DFT results

compound, space group, system, experiment, method, remark, result
GaAl₂B₂As₅, "R3m, no. 160", -, -, PBEsol, -, θ_D from the mean sound velocity 419.4 K
aluminum thiophosphate (AlPS₄), "I-4, no. 82", +1% biaxial strain in the (001) plane, -, OFR2, -, calculated E_g (direct) 2.644 eV
copper selenite (CuSeO₃), "P2₁/m, no. 11", on the lattice of AgSeO3, "unstrained CuSeO3 (Pnma): saturation moment per atom 0.14 μB (powder, magnetometry)", HSE06, -, net magnetic moment μ 0.20 μB/atom
TaIrCoNi, "I-4m2, no. 119", on the lattice of TaIrPtNi, -, MACE-MPA-0 (machine-learned potential), -, frequency of the lowest Γ-point optical mode (negative values denote imaginary frequencies) 88.46 cm^-1
TiTaWRu₃, "P3m1, no. 156", -, -, r²SCAN, -, (ρλ)_c 8.864 10⁻¹⁶ Ω m²
Pt₃RhCu₂Al₆, "I4mm, no. 107", -2% biaxial strain in the (001) plane, -, PET-OMat-S (machine-learned potential), -, elastic strain energy 4.165 meV per atom; mean biaxial stress (tension positive) -2.083 GPa
ordered Hf₀.₂₅Zr₀.₇₅Br₂, "R3m, no. 160", on the lattice of HfZr3Cl8, -, v2-sregTM, -, calculated E_g (direct) 0.490 eV
CaFe2S4, I4/m, -, -, HSE06, without LO-TO splitting, highest optical phonon frequency at Γ 393 cm^-1
Ca₃Al, "P4/mmm, no. 123", on the lattice of Ca3Mg, -, r²SCAN, doubtful, DOS within ~0.2 eV of E_F 1.215 states/eV per atom
TiHf₄AlC₂, "P-6m2, no. 187", -, -, PBEsol, -, bulk modulus B 141 GPa
La₃CuGeSe₇, "P6₃, no. 173", -, -, HSE06, -, highest phonon frequency at q = 0 for the cell used in the calculation 306.1 cm^-1
Ba₂CaPb₃S₆, "C2/m, no. 12", -, -, B1WC, -, calculated band gap E_g 2.47 eV
dicobalt boride (Co₂B), "I4/mcm, no. 140", -, "band gap 0 eV (a metal, no gap)", HSE06, -, calculated band gap E_g 0.00 eV
Zr₂Te, "P6₃/mmc, no. 194", -, -, r²SCAN, -, density ρ 6.985 g cm⁻³; average nearest-neighbor distance ⟨d_NN⟩ 2.950 Å; unit cell dimension a 3.618 Å; c lattice constant 13.00 Å; average distance from the Te site to its 6 nearest neighbors 2.950 Å
cubic mercury telluride, "F-43m, no. 216", -, bulk modulus 42.3 GPa, PBEsol, -, bulk modulus B 42 GPa
Al4BNSb4, R3m, -, -, PBEsol, -, formation enthalpy 0.13 eV atom⁻¹